Li4ZrF8 (Pnma): theory against experiment

Volume. Calculations give 9.85 Å³/atom with DFT (r2SCAN). In the lab it is 10.03 Å³/atom (293 K, diffraction).